Computed values

r2SCAN+SOC predicts that Ga substituting for In in InAl5As6 (C2) (1 in 4) (remark: doubtful: it includes the strain energy of another functional's geometry) has a substitution energy of -0.13 eV. HSE06 gives substitutional Hf on the La site in orthorhombic perovskite LaGaO3 (1 of 8 replaced) a computed widest gap near the Fermi level of 4.834 eV and a computed gap between filled and empty levels of 0.000 eV. In experiments on undoped LaGaO3 (orthorhombic perovskite, Pnma), the band gap is 4.4 eV. HSE06 predicts that substitutional Mo on the Al site (next to 6 Al and 8 Ru) in Ru2Al3 (I4/mmm) (1 of 15 replaced) has a density of states within about 0.4 eV of the Fermi level of 0.164 states/eV per atom. r²SCAN gives the (010) surface plane of La3Au4Sn2 (C2/m) (9.4 Å thick film) a work function of 3.54 eV. PBEsol+DMFT gives the (110) surface plane of FePdAl2 (P4/mmm) (4.1 Å thick film) a computed band gap of 0.00 eV. r2SCAN0 predicts that substitutional Bi on the S site (site 2 of 3) in Sr2SiS4 (P21/m) (1 of 16 replaced) (remark: doubtful) has a computed widest gap near the Fermi level of 2.134 eV. As measured, undoped Sr2SiS4 (monoclinic P21/m) has a band gap of 4.35 eV (powder, diffuse reflectance). r²SCAN predicts that Pd3PtCu2Al2 (Fmm2) has a volume of 13.6 Å³/atom. rVV10 gives substitutional Sc on the Mo site (site 2 of 4) in Mo4SSeTe6 (P1) (1 of 16 replaced) (remark: doubtful: it relaxed to a cell whose proportions differ from the given one's by over 8%) a net spin moment of the cell of 0.709 μB and a largest spin moment on one atom of 0.194 μB.